Calculated properties

We ran PET-OMat-S (machine-learned potential) on wurtzite CdTe (space group P63mc) (applied [11-20]–[1-100] shear of +4.5%) and found that its lowest optical phonon frequency at Γ (imaginary shown as negative) is 27.28 cm-1.
When tetragonal At2Cs2K2O (space group I4/mmm) is calculated with SG4, the elastic stiffness c33 is 13.82 GPa, the elastic stiffness c44 is 1.56 GPa and the Poisson's ratio (Hill) is 0.295.
When CdHfN2 (space group I41/amd) is calculated with r2SCAN, the effective mass of electrons is 0.23 m_0.
When monoclinic Ge3Mn2Pd2SiSr2 (space group C2) is calculated with HSE06 (remark: doubtful), the maximum zone-centre phonon frequency ω_max of the modelled cell is 293.2 cm-1 and the ΔH_mix relative to SrPdMnGe2 (I-4m2) and SrPdMnSi2 (I-4m2) is -0.975 meV per atom.
When cubic IrTi7 (space group Pm-3) is calculated with r2SCAN, the DOS within ~0.2 eV of E_F is 1.850 states/eV per atom.
When Cd2MnICl5 (space group Cm) is calculated with rVV10, the mean atomic volume is 26.7 A^3/atom.
When tetragonal FeMn4 (space group I4/m) (under 8 GPa) is calculated with PBEsol+DMFT, the computed band-gap energy is 0.00 eV.
We ran PBEsol on tetragonal CsMg4P3 (space group P4/mmm) and found that its formation energy from the elements is -0.66 eV atom⁻¹.
We ran r2SCAN+rVV10 on trigonal SSe5W3 (space group P3m1) and found that its formation energy from the elements is -0.39 eV atom⁻¹.
When CrGa2Te4 (space group P-3m1) is calculated with rVV10, the lowest optical phonon frequency at Γ (imaginary shown as negative) is 24.20 cm-1.
When monoclinic Ag3InSr2 (space group Cm) is calculated with PET-MAD-S 1.6 (machine-learned potential), the lowest optical phonon frequency at Γ (imaginary shown as negative) is 53.68 cm-1.
We ran r2SCAN on rhombohedral NiTe (space group R3m) (same cell size and shape as PdTe) and found that its DOS within ~0.2 eV of E_F is 0.683 states/eV per atom.
We ran optPBE-vdW on trigonal AlGeSb (space group P-3m1) and found that its formation energy from the elements is -0.03 eV atom⁻¹.
We ran r2SCAN on tetragonal La2O (space group P4/mmm) and found that its mean atomic volume is 23.1 A^3/atom.
When cubic NbRhTaTi (space group F-43m) is calculated with rSCAN (remark: doubtful: it includes the strain energy of another functional's geometry), the formation energy from the elements is -0.36 eV atom⁻¹.
When cubic Li3PS4 (space group I-43m) is calculated with PBEsol, the ε(0) is 59.8.
We ran HSE06 on tetragonal CLaMo2Si2 (space group P4/mmm) (+2.4% axial strain in the [110] direction) and found that its DOS within ~0.2 eV of E_F is 0.322 states/eV per atom, its strain-induced change in total energy is 7.127 meV per atom and its tension-positive uniaxial stress is 5.501 GPa.
We ran HISS on tetragonal Ca4O10Zr3 (space group I4/mmm) (remark: without LO-TO splitting) and found that its top zone-centre optical mode is 828 cm-1.
When chalcopyrite AlCuTe2 is calculated with DD-r2SCANH, the computed band-gap energy is 2.23 eV. In the lab, it shows a band gap of 2.06 eV.
When triclinic Li2S3SeSnZn (space group P1) is calculated with HSEsol, the computed band-gap energy is 3.10 eV.
When monoclinic S4Se2Ti3 (space group C2/m) (under 1 GPa) is calculated with rVV10, the lowest optical phonon frequency at Γ (imaginary shown as negative) is 100.8 cm-1.
When Si3GeO8 (space group P2) is calculated with RPA@r2SCAN, the ΔH_mix relative to GeO2 (Pbcn) and SiO2 (Pbcn) is 13.96 meV per atom.
We ran GFN1-xTB (tight binding) on α-Sn (space group Fd-3m) (+1.6% uniaxial strain along [001]) and found that its mean atomic volume is 34.5 A^3/atom. In the lab, unstrained Sn (Fd-3m) shows a volume of 34.19 Å³/atom (diffraction).
When orthorhombic AgK3O2Rb2Te (space group Pmm2) is calculated with r2SCAN (remark: doubtful), the effective mass of electrons is 1.10 m_0.